When a sheet of SnSSe (-2.4% uniaxial strain along a shortest lattice vector) is calculated with GLLB-SC, the electron effective mass is 0.35 m0. We ran PBE on HfZrGeSiO8 (I-4) and found that its formation energy from the elements is -2.83 eV per atom. When Ba2PbHf3O9 (P4/mmm) is calculated with PBE, the electron effective mass is 0.90 m0. We ran PBEsol on MnPt2CoB2 (Cm) (+2.4% biaxial strain in the (001) plane) and found that its longest B bond length in the first coordination shell is 1.948 Å and its strain perpendicular to the (001) plane is -3.134 %. We ran MACE-MPA-0 (machine-learned potential) on TaReMo2P4 (Pmm2) and found that its average volume per atom is 14.2 Å³ per atom. When LiZnAlF6 (P-31c) is calculated with PBE (remark: doubtful), the harmonic average of the effective mass of holes over crystal directions is 2.507 m0. When IrPt (R-3m) (biaxially strained by +3% in the (10-10) plane) is calculated with WC, the DOS near EF (about ±0.2 eV) is 1.460 states/eV per atom and the average vF is 4.425 10⁵ m/s. We ran vdW-DF-cx on In2Ga3Sb5 (I-4m2) (biaxially strained by +0.8% in the (001) plane) (remark: doubtful) and found that its energy difference ΔE with respect to the unstrained lattice is 0.803 meV atom⁻¹. We ran MACE-MPA-0 (machine-learned potential) on NaCuInS3 (Imm2) and found that its lowest q = 0 optical phonon frequency ν_opt (minus sign if imaginary) is -163.8 cm-1. When ScGaAl2N4 (Pm) (+2.25% uniaxial strain along [010]) is calculated with PBEsol, the average volume per atom is 11.7 Å³ per atom. We ran LDA on a 2D form of NbS2 and found that its DOS near EF (about ±0.2 eV) is 0.829 states/eV per atom. When AgSn2 (P6/mmm) (6 GPa) is calculated with PET-OMAD-S (machine-learned potential), the average volume per atom is 21.5 Å³ per atom. When Ti2AgCu3Al2 (Pm) is calculated with PBE, the average volume per atom is 14.9 Å³ per atom. When NiPdGe (P4/nmm) is calculated with r2SCAN, the formation energy from the elements is -0.45 eV per atom. We ran LDA on PbGe3 (P3m1) (remark: without LO-TO splitting) and found that its maximum zone-center phonon frequency (no LO-TO splitting) is 267 cm-1. We ran PBEsol on In3NPAs (P3m1) and found that its density is 5.660 g cm⁻³, its average nearest-neighbour interatomic distance is 2.375 Å, its cell length a is 3.977 Å, its c is 9.946 Å and its avg. 1NN shell distance (In site) is 2.450 Å. When NbSi7C8 (P3m1) is calculated with PET-OMAD-S (machine-learned potential), the formation energy from the elements is -0.17 eV per atom. When ZrVSe4 (P4/mmm) is calculated with r2SCAN (remark: doubtful), the DOS near EF (about ±0.2 eV) is 0.234 states/eV per atom and the spin polarisation near the Fermi level is -3.15 %. We ran LDA on NaGaSe2 (I4/mcm) (remark: doubtful: it includes the strain energy of another functional's geometry) and found that its formation energy from the elements is -0.86 eV per atom. We ran HSE06@PBE on CsAu3Se2 (P-3m1) (biaxially strained by -2.25% in the (10-10) plane) (remark: doubtful: the k-points may have missed a band edge, or a crossing of bands) and found that its theoretical band gap is 1.96 eV. When RuFe2Pt (P4/mmm) (biaxially strained by +0.5% in the (001) plane) is calculated with optB88-vdW, the net magnetization is 0.00 μB/atom. We ran PBEsol on BaBeTe2 (R-3m) and found that its electron effective mass is 0.37 m0. When Pb4Mg4S7Se (Cm) (biaxially strained by -0.5% in the (100) plane) is calculated with PBEsol, the average volume per atom is 26.7 Å³ per atom. In experiments on unstrained PbTe (Fm-3m), the electronic permittivity is 32.8 and the refractive index is 5.7 (infrared). We ran PBEsol on B1 PbTe (biaxially strained by +2% in the (001) plane) (remark: doubtful) and found that its mean electronic dielectric constant ε∞ is 28.49 and its long-wavelength index of refraction (isotropic average) is 5.338. Experiment gives Pb2SO5 (C2/m) a refractive index of 1.99 (lanarkite, at 589 nm, single tabulated index). We ran r2SCAN on lanarkite (Pb2SO5) and found that its lowest q = 0 optical phonon frequency ν_opt (minus sign if imaginary) is 35.80 cm-1, its mean electronic dielectric constant ε∞ is 3.807 and its long-wavelength index of refraction (isotropic average) is 1.951. When Cs2Sn2Cl3Br3 (Pmmm) is calculated with PET-OMat-S (machine-learned potential), the total-energy difference E − E(ordered P-4m2) is -2.977 meV atom⁻¹. When WRu2 (P-3m1) is calculated with PET-OMat-S (machine-learned potential), the formation energy from the elements is 0.23 eV per atom. We ran PW91 on Na3Cl2Br (P-6m2) and found that its theoretical band gap is 3.99 eV. Measurements on unstrained AlCu (C2/m) find a volume of 14.03 Å³/atom (diffraction). We ran PBEsol on AlCu (P4/mmm) (-2.25% strain applied along the [110] axis) and found that its average volume per atom is 13.0 Å³ per atom. We ran SevenNet-0 (machine-learned potential) on TaNbO4 (P21/c) (-3% strain applied along the [100] axis) and found that its average volume per atom is 12.0 Å³ per atom. We ran PET-OMAD-S (machine-learned potential) on YScPb (I4/mmm) (biaxially strained by -2.25% in the (001) plane) and found that its average volume per atom is 25.5 Å³ per atom. When TaNbN2 (Pmm2) is calculated with PET-MAD-S 1.6 (machine-learned potential), the average volume per atom is 10.8 Å³ per atom.